Computed values

Sr₃Mn₂P₄ in C2/c
functional: PBE
a-axis lattice constant: 12.58 Å
length of lattice vector b: 10.03 Å
unit cell dimension c: 6.847 Å
conventional unit cell angle β: 99.90 degrees

ordered W₁.₅Mo₁.₅BP in Amm2, under biaxial strain of -1% in the (001) plane
functional: PBEsol
a-axis lattice constant: 3.040 Å
length of lattice vector b: 9.663 Å
unit cell dimension c: 8.508 Å
theoretical density: 12.26 g cm⁻³
average nearest-neighbour interatomic distance: 2.267 Å
smallest first-neighbour distance of tungsten: 2.295 Å

Ti₃Nb₂N₅ in R3̄m, at 3 gigapascals
functional: LDA
a-axis lattice constant: 2.982 Å
unit cell dimension c: 37.09 Å
theoretical density: 6.967 g cm⁻³
average nearest-neighbour interatomic distance: 2.102 Å

ordered CdS₀.₆Se₀.₄ in R3m, under biaxial strain of +1% in the (0001) plane
functional: r²SCAN
a-axis lattice constant: 4.269 Å
unit cell dimension c: 51.37 Å
theoretical density: 5.016 g cm⁻³
average nearest-neighbour interatomic distance: 2.573 Å
smallest first-neighbour distance of cadmium: 2.547 Å
longest Cd–neighbour distance in the first coordination sphere: 2.659 Å

Ba₃HfNb₂O₉ in P4/mmm
functional: r²SCAN
a-axis lattice constant: 4.115 Å
unit cell dimension c: 12.40 Å
theoretical density: 7.279 g cm⁻³
average nearest-neighbour interatomic distance: 2.224 Å

InGaAlSb₃ in P3m1, +0.75% [11̄00] uniaxial strain
functional: PBEsol
a-axis lattice constant: 4.448 Å
unit cell dimension c: 10.86 Å
theoretical density: 5.177 g cm⁻³
average nearest-neighbour interatomic distance: 2.682 Å
smallest first-neighbour distance of antimony: 2.658 Å
longest Sb–neighbour distance in the first coordination sphere: 2.811 Å

PI₃ in R3̄, at 8 gigapascals
functional: r2SCAN+D3(BJ)
a-axis lattice constant: 6.521 Å
unit cell dimension c: 18.19 Å
theoretical density: 6.124 g cm⁻³
volume strain εV: -29.52 %
experiment: PI3 (hexagonal, P63) at ambient pressure: density = 4.18 g/cm³ (X-ray density)

Li₃SbTe₄ in Fmm2
functional: PBE
a-axis lattice constant: 9.261 Å
length of lattice vector b: 9.267 Å
unit cell dimension c: 12.22 Å
theoretical density: 4.134 g cm⁻³
average nearest-neighbour interatomic distance: 2.751 Å

Ga4P3Sb in Cm
functional: PBEsol
a-axis lattice constant: 13.13 Å
length of lattice vector b: 3.961 Å
unit cell dimension c: 6.869 Å
theoretical density: 4.657 g cm⁻³
average nearest-neighbour interatomic distance: 2.381 Å
conventional unit cell angle β: 100.0 degrees

GeSb₂Se₄ in I4̄m2
functional: PBEsol
a-axis lattice constant: 5.649 Å
unit cell dimension c: 11.14 Å
theoretical density: 5.903 g cm⁻³
average nearest-neighbour interatomic distance: 2.790 Å

Ba₂Sr₂MoRuO₈ in Amm2, under biaxial strain of -2% in the (001) plane
functional: PBE
a-axis lattice constant: 5.482 Å
length of lattice vector b: 5.486 Å
unit cell dimension c: 13.47 Å
theoretical density: 6.354 g cm⁻³
average nearest-neighbour interatomic distance: 2.174 Å
smallest first-neighbour distance of molybdenum: 1.900 Å

Ga3P2As in P3m1
functional: PBEsol
a-axis lattice constant: 3.896 Å
unit cell dimension c: 9.544 Å
theoretical density: 4.580 g cm⁻³
average nearest-neighbour interatomic distance: 2.367 Å

SnReS4 in P-6m2
functional: PBE+D3(BJ)
a-axis lattice constant: 3.414 Å
unit cell dimension c: 11.66 Å
theoretical density: 6.111 g cm⁻³
average nearest-neighbour interatomic distance: 2.494 Å
smallest first-neighbour distance of tin: 2.566 Å
longest Sn–neighbour distance in the first coordination sphere: 2.566 Å

Er₉W₄Mn in P6₃/mmc
functional: PBE
a-axis lattice constant: 9.401 Å
unit cell dimension c: 8.793 Å

TiV₃Co₄Si₄ in Pm, -1.6% [100] uniaxial strain
functional: PBEsol
a-axis lattice constant: 5.834 Å
length of lattice vector b: 3.583 Å
unit cell dimension c: 6.788 Å
theoretical density: 6.422 g cm⁻³
average nearest-neighbour interatomic distance: 2.321 Å
smallest first-neighbour distance of silicon: 2.223 Å

hausmannite (Mn₃O₄)
functional: PBE
remark: not the ground state
a-axis lattice constant: 5.826 Å
unit cell dimension c: 9.614 Å
theoretical density: 4.658 g cm⁻³
average nearest-neighbour interatomic distance: 1.965 Å
smallest first-neighbour distance of oxygen: 1.953 Å
longest O–neighbour distance in the first coordination sphere: 2.037 Å
experiment: a = 5.76, c = 9.44 Å (hausmannite), density = 4.84 g/cm³ (tetragonal, 298 K)

Co₂SSb₂O in Pm, under biaxial strain of -0.75% in the (010) plane
functional: PBE
a-axis lattice constant: 4.665 Å
length of lattice vector b: 3.592 Å
unit cell dimension c: 5.678 Å
theoretical density: 7.146 g cm⁻³
average nearest-neighbour interatomic distance: 2.209 Å
smallest first-neighbour distance of sulfur: 2.200 Å

SnSTe in P3m1
functional: PBE+D3(BJ)
a-axis lattice constant: 3.884 Å
unit cell dimension c: 23.93 Å
theoretical density: 5.915 g cm⁻³
average nearest-neighbour interatomic distance: 2.769 Å
smallest first-neighbour distance of tellurium: 2.916 Å
longest Te–neighbour distance in the first coordination sphere: 2.943 Å

SnPtS3Se in P3m1, -0.8% biaxial strain in the (0001) plane
functional: PBE+D3(BJ)
a-axis lattice constant: 3.618 Å
unit cell dimension c: 11.13 Å
theoretical density: 6.431 g cm⁻³
average nearest-neighbour interatomic distance: 2.504 Å
smallest first-neighbour distance of sulfur: 2.403 Å
longest S–neighbour distance in the first coordination sphere: 2.574 Å

Co₂Pt₃Si₁₀ in I4/mmm, under biaxial strain of +2.4% in the (001) plane
functional: r²SCAN
a-axis lattice constant: 3.953 Å
unit cell dimension c: 28.21 Å
theoretical density: 7.414 g cm⁻³
average nearest-neighbour interatomic distance: 2.390 Å
smallest first-neighbour distance of silicon: 2.339 Å
longest Si–neighbour distance in the first coordination sphere: 2.795 Å

CoNiCu in C2, under biaxial strain of -1.5% in the (010) plane
functional: PBEsol
a-axis lattice constant: 4.215 Å
length of lattice vector b: 7.521 Å
unit cell dimension c: 4.209 Å
theoretical density: 9.547 g cm⁻³
average nearest-neighbour interatomic distance: 2.423 Å
smallest first-neighbour distance of cobalt: 2.403 Å

NaMnRhF₆ in P4₂nm
functional: PBE+U
a-axis lattice constant: 4.963 Å
unit cell dimension c: 9.902 Å

MnFe2Co4Ni5 in Pmm2
functional: PBE
a-axis lattice constant: 3.534 Å
length of lattice vector b: 3.553 Å
unit cell dimension c: 10.67 Å
theoretical density: 8.626 g cm⁻³
average nearest-neighbour interatomic distance: 2.494 Å
smallest first-neighbour distance of nickel: 2.487 Å

Sc2In2AlN5 in I4mm
functional: PBE
a-axis lattice constant: 3.207 Å
unit cell dimension c: 22.60 Å
theoretical density: 5.952 g cm⁻³
average nearest-neighbour interatomic distance: 2.159 Å
smallest first-neighbour distance of nitrogen: 2.059 Å
longest N–neighbour distance in the first coordination sphere: 2.560 Å

Si₂GeO₆ in C222, -0.8% [100] uniaxial strain
functional: PBE
a-axis lattice constant: 5.126 Å
length of lattice vector b: 9.114 Å
unit cell dimension c: 5.724 Å
theoretical density: 2.792 g cm⁻³
average nearest-neighbour interatomic distance: 1.636 Å
smallest first-neighbour distance of germanium: 1.744 Å

Sr₂TiPbO₆ in P4/mmm
functional: PBEsol
a-axis lattice constant: 5.722 Å
unit cell dimension c: 4.084 Å
theoretical density: 6.535 g cm⁻³
average nearest-neighbour interatomic distance: 2.149 Å
smallest first-neighbour distance of lead: 2.042 Å
longest Pb–neighbour distance in the first coordination sphere: 2.117 Å

Ba2CaWO6 in I4/m
functional: PBEsol
a-axis lattice constant: 5.886 Å
unit cell dimension c: 8.429 Å
theoretical density: 6.761 g cm⁻³
average nearest-neighbour interatomic distance: 2.130 Å
smallest first-neighbour distance of oxygen: 1.931 Å
longest O–neighbour distance in the first coordination sphere: 1.934 Å
experiment: a = 5.937, c = 8.402 Å (diffraction)

HfWN₂ in P6̄m2, under biaxial strain of -2.4% in the (0001) plane
functional: PBE
a-axis lattice constant: 2.894 Å
unit cell dimension c: 5.863 Å
theoretical density: 15.24 g cm⁻³
average nearest-neighbour interatomic distance: 2.177 Å
smallest first-neighbour distance of tungsten: 2.128 Å
longest W–neighbour distance in the first coordination sphere: 2.128 Å

NbSnS₂ in P6₃/mmc
functional: r²SCAN
a-axis lattice constant: 3.339 Å
unit cell dimension c: 17.41 Å
theoretical density: 5.447 g cm⁻³
average nearest-neighbour interatomic distance: 2.557 Å
smallest first-neighbour distance of niobium: 2.475 Å
longest Nb–neighbour distance in the first coordination sphere: 2.475 Å
experiment: a = 3.324, c = 17.37 Å (hexagonal, Sn-intercalated NbS2), density = 5.51 g/cm³ (X-ray density, X-ray powder diffraction)

ordered Mg₀.₅Zn₀.₅O in P3m1, -0.8% [0001] uniaxial strain
functional: PBE
a-axis lattice constant: 3.306 Å
unit cell dimension c: 15.52 Å
theoretical density: 4.126 g cm⁻³
average nearest-neighbour interatomic distance: 1.995 Å
smallest first-neighbour distance of zinc: 2.001 Å
longest Zn–neighbour distance in the first coordination sphere: 2.019 Å

SmCoSn₂ in Cmcm
functional: PBE
a-axis lattice constant: 4.483 Å
length of lattice vector b: 16.89 Å
unit cell dimension c: 9.412 Å

ordered Cd₀.₅Zn₀.₅S₀.₅Se₀.₅ in P3m1
functional: PBE
a-axis lattice constant: 4.092 Å
unit cell dimension c: 6.836 Å
theoretical density: 4.839 g cm⁻³
average nearest-neighbour interatomic distance: 2.487 Å